Calculated properties

| formula | space group | system | theory | result | experiment |
|---|---|---|---|---|---|
| khatyrkite (Al₂Cu) | - | - | r2SCAN | elastic constant C33 203.6 GPa; elastic constant C44 29.39 GPa; Poisson's ratio (Hill average) 0.330; longitudinal speed of sound in a polycrystal 6.178 km/s; transverse speed of sound in a polycrystal 3.114 km/s; elastic Debye temperature 427.4 K | Poisson's ratio 0.34, Debye temperature 402 K (single crystal, from elastic constants, pulse-echo-overlap elastic constants at 4.2 K) |
| ScHfAs | P4/nmm | on the lattice of ScHfSb | r2SCAN | mean distance to the nearest neighbour 2.963 Å; mean distance from the As site to its 9 nearest neighbours 2.997 Å | - |
| Ga6NPAs4 | Pm | - | PBEsol | volume 20 Å³/atom | - |
| Mo4ReS6Te4 | R3m | - | rev-vdW-DF2 | density of states within about 0.4 eV of the Fermi level 0.285 states/eV per atom | - |